Simulation summary

According to DFT (PBEsol), Al₅P₃As₂ in I-4m2 has a density of 2.929 g/cm³, a mean distance to the nearest neighbour of 2.394 Å, a lattice constant a of 3.930 Å, a lattice constant c of 27.73 Å and a mean distance from the Al site to its 4 nearest neighbours of 2.405 Å.
According to RPBE, In₂GaAlS₆ in R3 has a hole mass (harmonic mean over directions) of 0.709 m_e.
At the PET-OMat-S+D3(BJ) (machine-learned potential) level, YSc₂Ga₃N₆ in C2 (under biaxial strain of +0.5% in the (010) plane) shows a volume of 11 Å³ per atom.
At the DFT (PBEsol) level, β-Si₃N₄ (pressurized to 15 GPa) shows a hole mass (harmonic mean over directions) of 0.976 m_e.
At the DFT (PBEsol) level, Pd2AlSi2 in P-3m1 (on the lattice of Co2AlSi2) shows a mean distance to the nearest neighbour of 2.228 Å and a mean distance from the Pd site to its 11 nearest neighbours of 2.471 Å.
According to DFT (PBEsol), HfZrSi2O8 in I-4m2 (-1% biaxial strain in the (110) plane) has a volume of 11 Å³ per atom.
In experiments on unstrained K2SnBr6 (phase not stated), the density is 3.783 g/cm³. According to DFT (PBE), cubic K₂SnBr₆ (under biaxial strain of -1% in the (110) plane) has a density of 3.555 g/cm³, a mean distance to the nearest neighbour of 2.900 Å, a shortest distance from Sn to its first shell of neighbours of 2.640 Å, a longest distance from Sn to its first shell of neighbours of 2.645 Å and a strain normal to the (110) plane of 0.833 %.
According to DFT (PBEsol), a 2D form of GeSnS₂Se₂ (isotropic in-plane strain of +1.2%) has a computed smallest direct gap of 0.427 eV.
At the MACE-MPA-0 (machine-learned potential) level, AgZr₂ in I4/mmm shows a formation energy of -0.1 eV per atom.
According to DFT (PBEsol), Ti₆CN₅ in P2/m (uniaxial strain ∥ [010]: +3%) (remark: doubtful: the average over energy may be far from the value at the Fermi level itself, and can even change the other way) has a density of states within about 0.4 eV of the Fermi level of 0.388 states/eV per atom.
At the PBE+D3(BJ) level, TiSnS2Se2 in C2/m (+3% uniaxial strain along [010]) shows a density of states within about 0.2 eV of the Fermi level of 0.268 states/eV per atom, an energy relative to the unstrained cell of 5.292 meV/atom and a uniaxial stress, positive in tension of 2.631 GPa.
At the r2SCAN meta-GGA level, Ti₄NbN₅ in I4/m (under biaxial strain of -3% in the (001) plane) (remark: doubtful: the k-mesh, or the interpolation on it, may be too coarse) shows a density of states within about 0.2 eV of the Fermi level of 0.355 states/eV per atom.
Experimentally, Al0.5In0.5N (alloy, wurtzite, P63mc) has an optical gap of 2.56 eV (film, sputtered on sapphire, degenerate n-type 10^20-10^21 cm-3, Burstein-Moss shifted). According to vdW-DF2, AlInN₂ in Cm has a computed smallest direct gap of 1.482 eV.
At the DFT (PBEsol) level, Sr₂TiTaO₆ in P4/mmm (under biaxial strain of +0.75% in the (001) plane) shows a lattice constant a of 3.997 Å, a lattice constant c of 7.908 Å, a density of 6.573 g/cm³, a mean distance to the nearest neighbour of 2.130 Å, a shortest distance from O to its first shell of neighbours of 1.975 Å and a longest distance from O to its first shell of neighbours of 1.998 Å.
At the GFN1-xTB (tight binding) level, CuAu-ordered InGaP2 in P-4m2 (-2% biaxial strain in the (001) plane) shows an energy relative to the unstrained cell of 6.003 meV/atom and a mean in-plane stress, positive in tension of -2.036 GPa.
In the lab, Li2O (Fm-3m) shows a volume of 8.23 Å³/atom (diffraction). At the WC level, Li₂O in Fm-3m shows a volume of 8 Å³ per atom.
At the DFT-LDA level, ZrPd₄AuZn₂ in R-3m shows a density of states within about 0.2 eV of the Fermi level of 0.553 states/eV per atom.
At the PW91 level, a 2D form of SnSSe shows a computed band gap of 1.0 eV.
According to MACE-MPA-0 (machine-learned potential), BaHfN₂ in R3m has a volume of 20 Å³ per atom.
In the lab, SrRuO3 (Pnma) shows a = 5.568, b = 7.845, c = 5.532 Å (diffraction, on the paper's own axes). In the lab, unstrained SrRuO3 (orthorhombic perovskite, Pnma) shows a density of 6518 kg/m³. At the DFT (PBEsol) level, orthorhombic SrRuO₃ (uniaxial strain ∥ [001]: -1%) shows a lattice constant a of 5.525 Å, a lattice constant b of 7.822 Å, a lattice constant c of 5.478 Å, a density of 6.641 g/cm³, a mean distance to the nearest neighbour of 2.071 Å and a shortest distance from O to its first shell of neighbours of 1.976 Å.
According to DFT (PBEsol), InGaAl₆N₈ in Pm (uniaxial strain ∥ [010]: -1.2%) has an energy relative to the unstrained cell of 1.506 meV/atom and a uniaxial stress, positive in tension of -3.534 GPa.
At the rev-vdW-DF2 level, Cu₂SSe in P3m1 (uniaxial strain ∥ [11-20]: -0.5%) shows a volume of 18 Å³ per atom.
As measured, GaAs (P63mc) has a highest zone-centre phonon of 267 cm⁻¹ (nanostructure, Raman scattering at room temperature). At the Tersoff (force field) level, WZ GaAs (+2.4% (0001) biaxial strain, out-of-plane dimension fixed) (remark: without LO-TO splitting) shows a highest zone-center phonon of 330 cm⁻¹.
According to DFT (PBEsol), HfTiNb2N4 in P2/m (-1% uniaxial strain along [010]) has a density of states within about 0.2 eV of the Fermi level of 0.403 states/eV per atom, an energy relative to the unstrained cell of 1.324 meV/atom and a uniaxial stress, positive in tension of -3.787 GPa.